Compound; Space group; System; Method; Result; lab value
Sc5InAl2; I4/mcm; Lu substituting for Sc (6-fold site), 1 in 20; DFT (r2SCAN); "lattice parameter a 7.623 angstrom; lattice parameter c 12.29 angstrom; doped-site bond distance d_avg, averaged over the 6 nearest neighbours 3.041 angstrom; change in average atomic volume 0.751 %"; -
monoclinic Sc4N2Se3; No. 12; -; DFT (r2SCAN); "lattice parameter a 12.53 angstrom; lattice parameter b 3.686 angstrom; lattice parameter c 9.540 angstrom"; -
orthorhombic MgLa4Zn3; No. 47; Sr incorporated on the La sublattice (next to 6 La, 2 Mg and 6 Zn), 1 in 16; DFT (r2SCAN); "lattice parameter a 3.820 angstrom; lattice parameter b 5.388 angstrom; lattice parameter c 10.77 angstrom; doped-site bond distance d_avg, averaged over the 14 nearest neighbours 3.554 angstrom; change in average atomic volume 0.595 %"; -
tetragonal CeNi2Si2; No. 139; -; DFT (r2SCAN); "lattice parameter a 4.017 angstrom; lattice parameter c 9.470 angstrom"; a = 4.036, c = 9.576 Å (polycrystal, Guinier powder X-ray diffraction)